Simulation summary

Calculations on Zn2VIO7 (Pc, monoclinic) with DFT (r2SCAN) yield a volume per atom of 12.9 A^3/atom. When it is measured, the volume is 12.99 Å³/atom (293 K, diffraction). With r2SCAN+rVV10, we obtain for lead-tin yellow type I (Pbam, orthorhombic) a volume per atom of 17.1 A^3/atom. With DFT (r2SCAN), we obtain for Na5Pd2Tl5 (C2/m) a volume per atom of 23.4 A^3/atom. Calculations on Pd4Au3 (C2/m, monoclinic) with DFT (r2SCAN) yield a volume per atom of 16.0 A^3/atom. Calculations on calcium selenogallate (I-4, tetragonal) with r2SCAN+rVV10 yield a volume per atom of 25.9 A^3/atom. In experiments on CaGa2Se4 (Fddd), the volume is 25.00 Å³/atom (diffraction). With DFT (r2SCAN), we obtain for MgHg2ZnSe4 (I-4, tetragonal) a volume per atom of 26.8 A^3/atom. With hybrid DFT (HSE06), we obtain for Sr3TaAs3O (Pnma, orthorhombic) a volume per atom of 28.0 A^3/atom. In the lab, it shows a volume of 27.70 Å³/atom (293 K, diffraction). Calculations on Ca3Cu4Zn4 (I-43m, cubic) with DFT (r2SCAN) yield a volume per atom of 18.9 A^3/atom.